Simulation summary

Ge$_{2}$SbGaTe$_{5}$ [P3m1] by PBEsol (remark: doubtful: it includes the strain energy of another functional's geometry) → ΔH$_{f}$ -0.1 eV atom⁻¹
SnPtS$_{4}$ (tin platinum sulfide) [P2/m], ultrathin sheet, 1 layer thick by PBE+D3(BJ) → ΔH$_{f}$ -0.4 eV atom⁻¹
Cs$_{2}$CdCl$_{2}$F$_{2}$ [I4/mmm] by LDA (remark: doubtful: it includes the strain energy of another functional's geometry) → ΔH$_{f}$ -2.1 eV atom⁻¹
InAl$_{3}$Ga$_{2}$As$_{6}$ (indium aluminum gallium arsenide) [P3m1] by PBEsol → ΔH$_{f}$ -0.3 eV atom⁻¹
SrCdSnH$_{2}$ (strontium cadmium tin hydride) [P3m1] by LDA (remark: doubtful: it includes the strain energy of another functional's geometry) → ΔH$_{f}$ -0.4 eV atom⁻¹
geikielite (magnesium titanate) by rev-vdW-DF2 → ΔH$_{f}$ -3.2 eV atom⁻¹ [experimental value: formation enthalpy -1570 kJ/mol (298 K, Kubaschewski's thermochemical tables)]
HfTa$_{2}$C$_{3}$ (hafnium tantalum carbide) [I4/mmm] by PET-OMAD-S (machine-learned potential) → ΔH$_{f}$ -0.8 eV atom⁻¹
Ge$_{8}$S$_{2}$Se$_{3}$Te$_{3}$ [Pm] by LDA (remark: doubtful: it includes the strain energy of another functional's geometry) → ΔH$_{f}$ -0.1 eV atom⁻¹